| Compound | Symmetry | System | Method | Remark | Result | experimental value |
|---|---|---|---|---|---|---|
| ordered Sn₀.₅Ge₀.₅Te | Cm | - | rev-vdW-DF2 | doubtful: it includes the strain energy of another functional's geometry | energy of formation -0.19 eV/atom | - |
| beryllium cadmium mercury telluride Be₂Cd₂HgTe₅ | Cm | Sb_{Te} (next to 1 Cd and 3 Hg), 1 in 15 | vdW-DF2 | doubtful: the moment doesn't fit the electron count, so bands are partly filled on this k-mesh | net spin moment of the cell 0.554 μB; largest spin moment on one atom 0.140 μB | - |
| chalcopyrite AgInSe2 | I-42d | neutral In vacancy, 32-atom cell, from the pure elements | DFT (PBE) | doubtful: it includes the strain energy of another functional's geometry | defect formation energy 3.05 eV | - |
| SiC₃O₈ | C2 | - | DFT (PBEsol) | - | bulk modulus 89 GPa | - |
| BaHgO2 | R-3m | (11-20) surface, 8.4 Å film | HSE06@PBE | - | calculated smallest direct gap 3.956 eV | - |
| α-calcium hydride(0 1 0) slab | - | 5.4 Å film | DFT (PBE) | - | surface energy 0.66 J/m2 | - |
| aluminum sulfide(0001) slab | R3̄c | 8.2 Å film | PET-OMat-S (machine-learned potential) | - | surface energy 0.01 J/m2 | - |
| Sn2SSe3 | C2/m | - | PET-MAD-S 1.6+D3(BJ) (machine-learned potential) | - | bulk modulus 36 GPa | - |
| rutile-type chromium dioxide(1 0 0) slab | - | 11.1 Å film | DFT (PBE) | - | density of states within about 0.2 eV of the Fermi level 0.361 states/eV per atom; spin polarisation near the Fermi level 100 %; largest spin moment on one atom 2.231 μB | - |
| W₂MoS₃Se₃ | - | 2D sheet | PBE0@PBE | - | calculated widest gap near the Fermi level 2.876 eV; calculated gap between filled and empty levels 2.876 eV | - |
| ordered W₀.₇₅Mo₀.₂₅S₂ | P6̄m2 | - | rev-vdW-DF2 | - | calculated widest gap near the Fermi level 0.841 eV; calculated gap between filled and empty levels 0.841 eV | W0.75Mo0.25S2 (alloy, P63/mmc): optical gap 1.9 eV (1 layer, reflectance contrast at room temperature) |
| ordered In₀.₂₅Ga₀.₇₅P₀.₇₅As₀.₂₅ | P3m1 | neutral V_{As}, 32-atom cell | HSE06+D3(BJ) | doubtful | net spin moment of the cell 0.500 μB; largest spin moment on one atom 0.062 μB | - |
| titanium tungsten oxide TiWO₅ | Pmn2₁ | (1 0 0) surface, 3.8 Å film | r2SCAN meta-GGA | - | ionization energy 7.29 eV | - |
| ZrSn₂S₅Se | P3m1 | P_{Se}, 1 in 4 | r2SCAN+D3(BJ)-ATM | doubtful: the moment doesn't fit the electron count, so bands are partly filled on this k-mesh | net spin moment of the cell 0.778 μB; largest spin moment on one atom 0.243 μB | - |
| intermetallic Mo₃Al | Immm | - | r2SCAN meta-GGA | - | density of states within about 0.4 eV of the Fermi level 0.671 states/eV per atom | - |
| beta-silicon nitride | - | - | HSE06 hybrid DFT | - | calculated widest gap near the Fermi level 5.717 eV; calculated gap between filled and empty levels 5.717 eV | Si3N4 (amorphous): band gap 5.0 eV (stoichiometric) |
| zirconium carbosulfide MAX phase(112̄0) slab | P6₃/mmc | 6.8 Å film | DFT-LDA | - | work function 3.71 eV | - |
| ordered Ga₀.₈Al₀.₂As | R3m | Sn_{Ga} (site 4 of 4), 1 in 16 | DFT-LDA | doubtful: it includes the strain energy of another functional's geometry | substitution energy 1.26 eV | - |
| MgCdHgTe3 | Imm2 | (010) surface, 9.2 Å film | r2SCAN meta-GGA | - | electron affinity 3.90 eV | - |
| ordered AlTe₀.₂₅Se₀.₅S₀.₂₅ | P3m1 | Zn_{Al} (site 4 of 4), under +0.75% of biaxial strain in the (0001) plane (on the ordered crystal's own axes), 1 in 16 | PBE+D3(BJ) | - | substitution energy 0.82 eV | - |
| HgZn3Te4 | P3m1 | - | DFT (PBEsol) | - | calculated widest gap near the Fermi level 0.380 eV; calculated gap between filled and empty levels 0.380 eV | - |
| ordered P₂Se₂.₅S₀.₅ | Cm | - | PBE+D3(BJ) | - | shear modulus (Hill average) 26.33 GPa; Young's modulus (Hill average) 61.17 GPa; highest zone-centre vibration of the computed cell 362.7 cm⁻¹ | - |
| alpha-gallium oxide(0001) slab | - | 6.7 Å film | HSE06@PBE | - | ionization energy 8.54 eV | - |
| Cd₂HgSTe₂(0 1 0) slab | Imm2 | 8.9 Å film | r2SCAN meta-GGA | - | surface energy 0.24 J/m2 | - |